Formula; Space group; observed; Method; V/N [Å^3/atom]
shcherbinaite (vanadium pentoxide); -; volume 12.80 Å³/atom (292 K, diffraction); PET-MAD-S 1.6 (machine-learned potential); 13
SnGeSi2O8; P1; -; rigid-ion Morse (force field); 17
CuAu-I-type MnNi; -; volume 11.89 Å³/atom (diffraction); GGA-PBE; 12
Hf2Sn2S3Se5; Pm; -; r²SCAN+D3(BJ); 25
CGe3Sn4; P-43m; -; GGA-PBE; 26
epsilon-iron monosilicide; -; -; SevenNet-0 (machine-learned potential); 11
alpha-quartz SiO2; P3221; volume 12.55 Å³/atom (diffraction); Tersoff (force field); 14
MoRu; P-6m2; -; PET-OMat-S (machine-learned potential); 15
Pb5SeTe4; R-3m; -; MACE-MPA-0 (machine-learned potential); 34
B2CoMnNi2; Fmm2; -; GGA-PBEsol; 9
Zr4CAs4; I4/mmm; -; SevenNet-0 (machine-learned potential); 27
As2GaIn; Cm; -; GGA-PBEsol; 25
bromargyrite (silver bromide); -; volume 24.04 Å³/atom (diffraction); SevenNet-l3i5 (machine-learned potential); 25
rhombohedral GST124; -; -; PET-OMat-S (machine-learned potential); 30
4H-silver; -; volume 18.04 Å³/atom (diffraction); PET-OMat-S (machine-learned potential); 18
Si3C; P-4m2; -; GFN1-xTB (tight binding); 16
N2NbTi; P4/mmm; -; r²SCAN; 10
zinc-blende gallium nitride; -; GaN (P63mc): volume 11.52 Å³/atom (diffraction); GGA-PBEsol; 11
CdMgO2; P4/mmm; -; MACE-MPA-0 (machine-learned potential); 12
Al3In; Pm-3m; -; MACE-MPA-0 (machine-learned potential); 19
NiPdSi; P-62m; -; r²SCAN; 12
Gd4O4SSe; P2/m; -; GGA-PBE; 18
CaISbSr; P4/mmm; -; GGA-PBEsol; 34
Ca4SiI2Br2; P-42m; -; GGA-PBE; 39
BiSb3Se3Te3; Cm; -; PET-OMAD-S+D3(BJ) (machine-learned potential); 28
MgZnO2; P4/mmm; -; GGA-PBE; 10
Co2Ni4P3; Amm2; -; PET-OMat-S (machine-learned potential); 11
Hf2O8SnZr; Cm; -; r²SCAN; 14
Bi3SSe2; P-3m1; -; MACE-MPA-0 (machine-learned potential); 28
diaspore (AlHO2); -; volume 7.37 Å³/atom (diffraction); MACE-MPA-0 (machine-learned potential); 8
C2SiW; R3m; -; GGA-PBE; 12
CuMn4; R-3m; -; GGA-PBEsol; 11